DFT results

* Ga$_2$In$_5$Sb$_3$As$_4$ (R3m, no. 160): DFT (r2SCAN) volume 29.6 Å³/atom
* Zr$_2$N$_2$O (I4/mmm, no. 139): TASK (remark: doubtful) mean electron mass 0.38 m_e
* Ga$_5$InP$_3$As$_3$ (P3m1, no. 156): DFT-PBEsol (remark: doubtful: the gap is so narrow that the bands may be inverted) mean electron mass 0.09 m_e
* hexagonal magnesium diboride: DFT (r2SCAN) volume 9.6 Å³/atom; vs lab value: volume 9.68 Å³/atom (diffraction)
* InMgBr$_2$Cl (P4/mmm, no. 123), +1% uniaxial deformation along [110]: DFT (r2SCAN) energy relative to the unstrained cell 0.340 meV/atom, uniaxial stress, positive in tension 0.392 GPa
* K2NaLiZn2O4 (Cm): PBEsol+D3(BJ) (remark: doubtful: it includes the strain energy of another functional's geometry) energy of formation -1.49 eV/atom
* Cs3Rb3Cl2Br4 (C2): optB88-vdW (remark: doubtful) hole mass (harmonic mean over directions) 1.756 m_e
* Ti5Ir (Cmmm): DFT (r2SCAN) volume 16.2 Å³/atom
* InCdMgKSe$_2$S$_2$ (C2, no. 5): DFT (r2SCAN) volume 28.1 Å³/atom
* TaLuS$_4$ (C2/c, no. 15): r²SCAN+SOC hole mass (harmonic mean over directions) 0.423 m_e
* hcp calcium (P6$_3$/mmc, no. 194): hybrid DFT (HSE06) mean Fermi velocity 5.711 10⁵ m/s
* nickel(II) orthosilicate spinel: DFT (LDA) largest spin moment on one atom 1.559 μB; vs lab value: Ni2SiO4 (Pnma): ordered moment 2.03 μB (for Ni, 2 K, neutron powder diffraction)